First-principles data

## (11$\bar{2}$0)-oriented 2H-gallium(III) arsenide surface, 8.1 Å film
PBE results
E$_{vac}$ − E$_{CBM}$: 3.81 eV
measured: GaAs (F-43m): electron affinity 4.07 eV (p-type)

## (010)-oriented BaAg$_{2}$TiSe$_{4}$ surface (space group I222), 3.7 Å film
PBE results
E$_{vac}$ − E$_{VBM}$: 5.62 eV

## bcc tantalum metal, substitutional zirconium (ZrTa), 1 in 32
PBEsol results
energy of substitution: 0.48 eV

## MoTaTe$_{4}$ (space group P$\bar{6}$m2), neutral vacancy on the tellurium sublattice (VTe) (next to 3 Mo), 24-atom cell
revPBE results
remark: doubtful: the cells may differ in a second way, such as a distortion that only some of them made, so their differences needn't come from the stated change
D(E) averaged from about 0.4 eV below to about 0.4 eV above E$_{F}$: 0.564 states/eV per atom

## ordered Mg$_{0.25}$Hg$_{0.75}$Te (space group P$\bar{4}$3m)
PBEsol results
volume per atom: 34.2 Å³/atom

## AlBN$_{2}$ (space group R3m), neutral aluminum-on-boron antisite (AlB), 28-atom cell, from the pure elements
PET-OMat-S (machine-learned potential) results
formation energy E$_{f}$: -1.30 eV

## MoSeTe (space group P2$_{1}$/m), 2D sheet, 2 layers
PBE+D3(BJ) results
D(E) averaged from about 0.2 eV below to about 0.2 eV above E$_{F}$: 0.299 states/eV per atom

## SnSi$_{2}$C$_{3}$ (space group Cm)
PBEsol+D3(BJ) results
computed widest DOS gap near the Fermi level E$_{F}$: 0.818 eV
computed occupied-unoccupied gap: 0.818 eV

## (110)-oriented gallium(III) phosphide surface, 11.7 Å film
PBEsol results
E$_{vac}$ − E$_{VBM}$: 5.36 eV
measured: ionisation energy 6.01 eV ((110) face)

## scandium orthoaluminate (space group R32), neutral vacancy on the aluminum sublattice (VAl), 40-atom cell
r²SCAN+rVV10 results
cell spin magnetic moment: 3 μB
maximum local spin moment: 0.589 μB

## Al$_{3}$BN$_{4}$ (space group P$\bar{4}$2m), neutral vacancy on the aluminum sublattice (VAl) (site 2 of 2), under +2.4% of biaxial strain in the (001) plane, 32-atom cell
r2SCAN results
cell spin magnetic moment: 3 μB
maximum local spin moment: 0.469 μB

## (11$\bar{2}$0)-oriented trimagnesium diphosphide surface (space group P$\bar{3}$m1), 6.2 Å film
PBE results
E$_{vac}$ − E$_{VBM}$: 4.63 eV